| Crystal | Space group | System | Functional | Remark | Result | experiment |
|---|---|---|---|---|---|---|
| Pd2GaSb | Pmn21 | - | GGA-PBEsol | - | density 9.632 g/cm³; mean distance to the nearest neighbour 2.571 Å; lattice constant a 3.735 Å; lattice constant b 5.988 Å; lattice constant c 6.235 Å; mean distance from the Pd site to its first shell of neighbours 2.780 Å | - |
| ordered Hf0.5Zr0.5O2 | P-4m2, #115 | -3% biaxial strain parallel to (001), zero out-of-plane strain | GGA-PBEsol | - | energy relative to the unstrained cell 42.05 meV/atom; mean in-plane stress, positive in tension -21.36 GPa | - |
| GeSi3 | P-4m2 | -3% biaxial strain in the (100) plane | Tersoff (force field) | - | lowest optical phonon at the zone centre (negative if imaginary) 202.2 cm⁻¹ | - |
| ordered Mg0.25Cd0.75Se | Amm2, #38 | uniaxial strain ∥ [100]: +1.5% | GGA-PBE | - | electron effective mass 0.09 electron masses | - |
| Cs2AgSbBr6 double perovskite | Fm-3m | -2% biaxial strain in the (001) plane | DFT-LDA | - | volume 31.7 Å³ per atom | - |
| AsIZn2 | P-6m2, #187 | - | GGA-PBEsol | - | volume 21.7 Å³ per atom | - |
| ZnCr2O4 | Fd-3m | -2.4% biaxial strain in the (001) plane | r²SCANh | not the ground state | largest spin moment on one atom 2.440 μB | - |
| ordered Sn0.75Ge0.25Se2 | P2/m, #10 | - | r²SCAN+rVV10 | - | hole mass (harmonic mean over directions) 0.633 m_e | - |
| Ge3Si2Sn | Imm2, #44 | (001) biaxial strain, ε = -2.4% | MACE-MPA-0 (machine-learned potential) | - | energy relative to the unstrained cell 7.717 meV/atom; mean in-plane stress, positive in tension -2.157 GPa | - |
| Cd2HgSSe2 | I-4m2 | - | r2SCAN meta-GGA | - | volume 27.9 Å³ per atom | - |
| Cd2InO | Cmcm, #63 | - | MACE-MPA-0 (machine-learned potential) | without LO-TO splitting | highest zone-center phonon 296 cm⁻¹ | - |
| ordered MoS1.5Te0.5 | P3m1, #156 | - | PBE+D3(BJ) | - | volume 18.7 Å³ per atom | - |
| TaMoSe4 | - | sheet | r²SCAN+rVV10 | doubtful: it includes the strain energy of another functional's geometry | formation energy -0.75 eV per atom | - |
| HfTiN | Cmmm | - | GGA-PBEsol | - | volume 13.5 Å³ per atom | - |
| rock-salt CNb | Fm-3m, #225 | - | SCAN | - | volume 11.2 Å³ per atom | volume 11.16 Å³/atom (diffraction) |
| TaW6 | I4/mmm | +0.75% biaxial strain in the (001) plane | GFN1-xTB (tight binding) | - | energy relative to the unstrained cell 2.677 meV/atom; mean in-plane stress, positive in tension 3.402 GPa | - |